AlWN3 (aluminum tungsten nitride) [P2_1/m, monoclinic]; PBEsol (remark: without LO-TO splitting); highest optical phonon frequency at Γ: 987 cm^-1
Al2TeSe4 [I4/m, tetragonal]; r²SCAN (remark: without LO-TO splitting); highest optical phonon frequency at Γ: 419 cm^-1
MgZnS2 [I-42d], +3% uniaxial strain along [110], other dimensions held; PET-OMat-S (machine-learned potential) (remark: without LO-TO splitting); highest optical phonon frequency at Γ: 321 cm^-1
Mo3Ru5 [P-6m2]; PBEsol (remark: without LO-TO splitting); highest optical phonon frequency at Γ: 233 cm^-1
LaIrZn [P-6m2]; HSE06 (remark: without LO-TO splitting); highest optical phonon frequency at Γ: 212 cm^-1
Cd5ZnSeS3Te2 [Cm], -3% biaxial strain in the (010) plane, other dimensions held; Stillinger-Weber (force field) (remark: without LO-TO splitting); highest optical phonon frequency at Γ: 425 cm^-1
alpha-ZnP2, -2.25% axial strain along [001] at fixed cross-section; r²SCAN (remark: without LO-TO splitting); highest optical phonon frequency at Γ: 491 cm^-1
Lu2C3N6 [C2/m, monoclinic]; SevenNet-0 (machine-learned potential) (remark: without LO-TO splitting); highest optical phonon frequency at Γ: 2142 cm^-1 [expt.: Lu2C3N6 (R-3c): highest zone-centre phonon = 2080 cm⁻¹ (infrared)]
CaS2O6 [R3, rhombohedral]; HSE06+D3(BJ) (remark: without LO-TO splitting); highest optical phonon frequency at Γ: 1266 cm^-1
Zn-Ir-Ga compound ZnIr2Ga [Fm-3m, cubic]; PBEsol (remark: without LO-TO splitting); highest optical phonon frequency at Γ: 223 cm^-1
GaAlP2 (gallium aluminum phosphide) [C2/m, monoclinic], at 1 GPa; r²SCAN (remark: without LO-TO splitting); highest optical phonon frequency at Γ: 476 cm^-1
K2SCl6 [Fm-3m]; PET-MAD-S 1.6 (machine-learned potential) (remark: without LO-TO splitting); highest optical phonon frequency at Γ: 367 cm^-1
SnGe2C5 [R3m, rhombohedral]; GFN1-xTB (tight binding) (remark: without LO-TO splitting); highest optical phonon frequency at Γ: 1081 cm^-1
RhBr3 (rhodium bromide) [C2/m, monoclinic]; LDA (remark: without LO-TO splitting); highest optical phonon frequency at Γ: 268 cm^-1
AlGa3Se4 (aluminum gallium selenide) [C2, monoclinic]; PBEsol (remark: without LO-TO splitting); highest optical phonon frequency at Γ: 375 cm^-1
HfZr2TiO8 [P-42m], -1% biaxial strain in the (100) plane; PBEsol (remark: without LO-TO splitting); highest optical phonon frequency at Γ: 735 cm^-1
L21 InAu2Zr; HISS (remark: without LO-TO splitting); highest optical phonon frequency at Γ: 146 cm^-1
Ta2NbAsP2 [Amm2], -1% uniaxial strain along [001]; MACE-MPA-0 (machine-learned potential) (remark: without LO-TO splitting); highest optical phonon frequency at Γ: 296 cm^-1
K2Li4AsSb [Pmm2]; HSE06 (remark: without LO-TO splitting); highest optical phonon frequency at Γ: 438 cm^-1
GeSiC [Imm2, orthorhombic]; PBEsol (remark: without LO-TO splitting); highest optical phonon frequency at Γ: 670 cm^-1
PbSe [P3m1]; LDA (remark: without LO-TO splitting); highest optical phonon frequency at Γ: 116 cm^-1 [expt.: PbSe (Fm-3m): zone-centre TO phonon = 44 cm⁻¹ (300 K)]
NbTe [P-6m2]; HSE06 (remark: without LO-TO splitting); highest optical phonon frequency at Γ: 244 cm^-1
Au-Ag-Zn compound Au3AgZn4 [R-3m, rhombohedral]; PET-OMat-S (machine-learned potential) (remark: without LO-TO splitting); highest optical phonon frequency at Γ: 150 cm^-1
AlVO4 (aluminum vanadium oxide) [C2/m, monoclinic]; HSE06 (remark: without LO-TO splitting); highest optical phonon frequency at Γ: 1034 cm^-1